Simulation summary

Compound; Space group; Case; measured; Method; Remark; Result
2H-LiNbSe2; P63/mmc; -; -; DFT (r2SCAN); without LO-TO splitting; maximum zone-center phonon frequency (no LO-TO splitting) 396 cm^-1
double perovskite Sr2ZnMoO6; I4/m, no. 87; -; -; r2SCAN with independent particles and HSE06's gap, where absorption reaches 1 per μm; by direct transitions alone, 0.14 eV above the indirect gap; photon energy at which the absorption coefficient reaches 1 μm⁻¹ 3.79 eV
K2 S2 Te1; Cmc21, no. 36; -; -; r2SCAN+rVV10; -; total (electronic + ionic) dielectric constant 10
Bi1 F4 K1; Pmmn, no. 59; -; -; DFT (r2SCAN); -; magnetization M 0.0 μB per atom
Au1 Ca1 Sn1; F-43m, no. 216; -; -; DFT (r2SCAN); -; magnetization M 0.0 μB per atom
Li1 S2 Sb1; C2/m, no. 12; -; -; r2SCAN+rVV10; -; E_compound − E_competing phases 8 meV/atom
Ge1 Mo1 Y1; P4/nmm, no. 129; -; -; DFT (r2SCAN); -; "largest atomic magnetic moment 0.14 μB; saturation magnetization 0.08 T; magnitude of the spin polarisation P at the Fermi energy 54 %; energy of the lowest non-ferromagnetic order relative to the ferromagnetic state 30.4 meV per magnetic atom"
NaLi2Br3; Cmc21; -; -; DFT (r2SCAN); without LO-TO splitting; maximum zone-center phonon frequency (no LO-TO splitting) 331 cm^-1
Cu1 In2 Na1 O4; P-3m1, no. 164; -; -; hybrid DFT (HSE06); -; calculated electronic band gap 1.6 eV
Ge1 Na1 O5 Ta1; C2/c, no. 15; -; -; r2SCAN+rVV10; -; ΔEf -2.5 eV/atom
rhombohedral YOF; R-3m; -; -; DD-r2SCANH with spin-orbit coupling; -; DD-r2SCANH minimum direct gap minus fundamental gap 0.00 eV
Ir2 Li1 Sn1; Fm-3m, no. 225; -; -; DFT-PBEsol; -; volume per atom 14 Å^3/atom
Al2 B6 Nb1; P6/mmm, no. 191; -; -; DFT-PBEsol; -; magnetization M 0.0 μB per atom
KB6; Pm-3m; -; -; isotropic Eliashberg theory in PBEsol; -; isotropic Eliashberg Tc 0.0 K
Ni2 Si2 Yb1; I4/mmm, no. 139; -; -; DFT (r2SCAN); the magnetic order is undecided; "largest atomic magnetic moment 0.32 μB; saturation magnetization 0.00 T; magnitude of the spin polarisation P at the Fermi energy 0.0 %; energy of the lowest non-ferromagnetic order relative to the ferromagnetic state -1 meV per magnetic atom"
Al2 As1 Ga1 Se3; Cm, no. 8; gap: HSE06, wavelength: 589, thickness: 500; -; r2SCAN with spin-orbit coupling, by independent particles and with the shift to HSE06's gap; -; "polarization anisotropy of the absorption onset with spin-orbit coupling 1.08 eV; maximum theoretical photovoltaic efficiency of a 500 nm thick absorber layer including spin-orbit coupling 13.4 %; ion-clamped dielectric constant (independent-particle approximation, SOC included) 6.60"
NaLiSO4; Cmcm; -; -; a learned potential, harmonic, on a structure that the potential relaxed and DFT didn't; -; "lowest Γ-point optical phonon frequency from a machine-learned potential (negative if imaginary) -100 cm^-1; MLIP highest zone-center phonon frequency without the non-analytical correction 1227 cm^-1; lowest cell-doubling zone-boundary phonon frequency (MLIP, imaginary modes shown as negative) -101 cm^-1; most negative phonon frequency (MLIP, 0 if no imaginary modes) -101 cm^-1; highest phonon wavenumber calculated with a machine-learning force field 1264 cm^-1"
MgAl2SiAs4; I-4; -; -; r2SCAN, of the electrons alone, at long wavelengths; -; "Δn 0.009; refr. index 2.932"
Mg2Ir5BeB2; P4/mbm; -; -; DFT (r2SCAN); -; "photon-energy span of the hyperbolic band 0.00 eV; chroma in the L*a*b* color space 7; L* 71; a* value 6; CIELAB b* 3; minimum plasma frequency over polarization directions 3.86 eV"
NaMg2TcN4; Pmn21; -; -; DFT (r2SCAN); -; ΔEf -0.6 eV/atom
tetradymite-type Sb2Te2Se; R-3m; -; volume 30.32 Å³/atom (302 K, diffraction); vdW-DF3-opt2; -; volume per atom 31 Å^3/atom
Hf1 Rh3; Pm-3m, no. 221; -; -; DFT (r2SCAN); -; "flat-surface absorptance averaged over the solar spectrum 37 %; plasmonic FOM (−Re ε/Im ε) at 633 nm 0.70; optical reflectance for 633 nm light 69 %; daylight transmittance at a film thickness of 10 nm 34 %; 633 nm reflectivity contrast between light polarizations 0 points; principal plasma energy ratio ħω_p,mid/ħω_p,max 1"
F6 Ni1 Sr1; R-3, no. 148; temperature: 300; -; Boltzmann equation in PET-OMat (on a structure that the potential relaxed and DFT didn't); -; phonon mean-free-path at a normalised accumulated thermal conductivity of 0.5 at 300 K (Peierls–Boltzmann equation, ML interatomic potential) 2.9 nm
As2 Mg1 O6; P-31m, no. 162; -; -; DFT (r2SCAN); -; total (electronic + ionic) dielectric constant 10
Au1 Cs1 S1; Cmcm, no. 63; -; -; DFT (r2SCAN); -; ΔEf -0.9 eV/atom
LuAP; R3c, no. 161; -; -; DFT (r2SCAN); -; calculated Kane energy at the minimum direct band gap 3.15 eV
Li1 Na1 O4 Y2; C2, no. 5; -; -; DD-r2SCANH with spin-orbit coupling; -; calculated electronic band gap 7.4 eV
Cs1 O1 Te2 Ti2; P4/mmm, no. 123; -; -; r2SCAN+rVV10; -; "calculated density 5.50 g/cm³; E_compound − E_competing phases -43 meV/atom; cohesive energy 4.80 eV/atom; DOS at the Fermi level 0.32 per eV per atom"
chalcopyrite CdSiAs2; I-42d; gap: HSE06, wavelength: 589, thickness: 500; -; an independent-particle absorption spectrum (r2SCAN+rVV10, shifted to HSE06's gap); -; "calculated absorption onset offset E_onset − Eg 0.26 eV; polarization anisotropy of the absorption onset 0.29 eV; α at λ = 589 nm 2.99 per μm; maximum theoretical power conversion efficiency (PCE) of a solar absorber layer 500 nm thick 24.8 %; refractive index at 589 nm 3.89; birefringence at 589 nm 0.021"
Au4 Ba1 Sb2; R-3m, no. 166; -; -; r2SCAN+rVV10; -; volume per atom 24 Å^3/atom
Nb2CS MAX phase; -; -; -; DFT (r2SCAN); -; ΔEf -0.9 eV/atom
Ca1 In6 Mg1; Fm-3m, no. 225; -; -; DFT-PBEsol; -; volume per atom 24 Å^3/atom